{"formula": "Rb₂PtF₈", "sg": "C2/m, monoclinic", "xc": "hybrid DFT (HSE06)", "calculated band gap [eV]": 1.6}
{"formula": "Sr2AgP", "sg": "Cmcm", "xc": "hybrid DFT (HSE06)", "calculated band gap [eV]": 0.0}
{"formula": "Ba₅Ge₃", "sg": "P4/ncc, tetragonal", "xc": "DFT (r2SCAN)", "calculated band gap [eV]": 0.0}
{"formula": "PuCI", "sg": "C2/m", "xc": "r2SCAN+rVV10", "calculated band gap [eV]": 0.0}
{"formula": "RbK₄Cl₅", "sg": "C2/m, monoclinic", "xc": "hybrid DFT (HSE06)", "calculated band gap [eV]": 6.5}
{"formula": "C16H32CoN2O16P4", "sg": "P-1", "xc": "hybrid DFT (HSE06)", "calculated band gap [eV]": 4.9}
{"formula": "Ni₃Pd", "sg": "Pmm2, orthorhombic", "xc": "DFT (r2SCAN)", "calculated band gap [eV]": 0.0}
{"formula": "Ti3GaAl2", "sg": "Cmmm", "xc": "DFT (r2SCAN)", "calculated band gap [eV]": 0.0}
{"formula": "Sm₃BiO₇", "sg": "Cmcm, orthorhombic", "xc": "hybrid DFT (HSE06)", "remark": "4f levels left out", "calculated band gap [eV]": 2.7}
{"formula": "WO₃N₂H₄", "sg": "P3₂21, trigonal", "xc": "hybrid DFT (HSE06)", "calculated band gap [eV]": 4.7}
{"formula": "Lu7YO12", "sg": "I212121", "xc": "hybrid DFT (HSE06)", "calculated band gap [eV]": 5.4}
{"formula": "Ba₃Ag₂S₄", "sg": "C2/m, monoclinic", "xc": "hybrid DFT (HSE06)", "calculated band gap [eV]": 2.7}
{"formula": "Na4H3Cl", "sg": "R-3m", "xc": "hybrid DFT (HSE06)", "calculated band gap [eV]": 4.9}
{"formula": "BaMg₂P₂", "sg": "Fddd, orthorhombic", "xc": "hybrid DFT (HSE06)", "calculated band gap [eV]": 1.6}
{"formula": "HfGe", "sg": "P6₃/mmc, hexagonal", "xc": "hybrid DFT (HSE06)", "calculated band gap [eV]": 0.0, "experiment": "HfGe (Pnma): band gap 0 eV (metallic, no gap)"}
{"formula": "Cu₂MgCr₄S₈", "sg": "R3̄m, rhombohedral", "xc": "hybrid DFT (HSE06)", "calculated band gap [eV]": 1.0}
{"formula": "Pb2PoI2", "sg": "R-3m", "xc": "hybrid DFT (HSE06)", "calculated band gap [eV]": 1.7}
{"formula": "Cs₂NaLuAs₂", "sg": "Ibam, orthorhombic", "xc": "hybrid DFT (HSE06)", "calculated band gap [eV]": 1.9}
{"formula": "Ta₂PtS₇", "sg": "C2/m, monoclinic", "xc": "hybrid DFT (HSE06)", "calculated band gap [eV]": 0.2}
{"formula": "RbSr₂Cr₂F₁₁", "sg": "I4/mmm, tetragonal", "xc": "hybrid DFT (HSE06)", "calculated band gap [eV]": 6.0}
{"formula": "La2SiO4Te", "sg": "Pbcm", "xc": "hybrid DFT (HSE06)", "calculated band gap [eV]": 3.1}
{"formula": "CrFe₂Rh₂", "sg": "C2/c, monoclinic", "xc": "hybrid DFT (HSE06)", "calculated band gap [eV]": 0.0}
{"formula": "SmCuPb", "sg": "P6₃mc, hexagonal", "xc": "hybrid DFT (HSE06)", "remark": "4f levels left out", "calculated band gap [eV]": 0.0}
{"formula": "CuMg30FeO32", "sg": "P4/mmm", "xc": "hybrid DFT (HSE06)", "calculated band gap [eV]": 1.3}
{"formula": "NaLi3SiO4", "sg": "I41/a", "xc": "hybrid DFT (HSE06)", "calculated band gap [eV]": 6.5}
{"formula": "Ni₂CoBr₆", "sg": "C2/m, monoclinic", "xc": "hybrid DFT (HSE06)", "calculated band gap [eV]": 3.4}
{"formula": "La11Mn3C18", "sg": "R-3", "xc": "hybrid DFT (HSE06)", "calculated band gap [eV]": 0.8}
{"formula": "tetragonal sodium tantalate", "xc": "hybrid DFT (HSE06)", "calculated band gap [eV]": 3.8, "experiment": "NaTaO3 (orthorhombic, Pnma): band gap 4.1 eV (direct)"}
{"formula": "Sr₈InSn₂", "sg": "C2/m, monoclinic", "xc": "DFT (r2SCAN)", "calculated band gap [eV]": 0.0}
{"formula": "Ni₂Te₃Se", "sg": "C2/m, monoclinic", "xc": "hybrid DFT (HSE06)", "calculated band gap [eV]": 0.0}
{"formula": "Cs3KNa2I6", "sg": "C2/m", "xc": "r2SCAN+rVV10", "calculated band gap [eV]": 4.2}
{"formula": "Ba₂ZrH₈", "sg": "Pnma, orthorhombic", "xc": "hybrid DFT (HSE06)", "calculated band gap [eV]": 3.8}